Computed values

| Compound | Space group | Functional | Electron density-of-states effective mass [mₑ] | m*e along the lightest axis [mₑ] | Maximum directional electron effective mass [mₑ] | Energy of the next band above the CBM at the same k-point, relative to the CBM [eV] | Hole density-of-states effective mass [mₑ] | Hole effective mass in the lightest direction [mₑ] | measured |
|---|---|---|---|---|---|---|---|---|---|
| BaSiN2 | Cmce | r²SCAN | 2.48 | 0.80 | 1.15 | 0.36 | 1.27 | 0.67 | - |
| α-tin(II) selenide | No. 62 | r²SCAN | 0.45 | 0.16 | 0.22 | 0.77 | 0.57 | 0.19 | hole mass = 0.2 m_e (orthorhombic Pnma (layered, black-phosphorus-like), Shubnikov-de Haas oscillations) |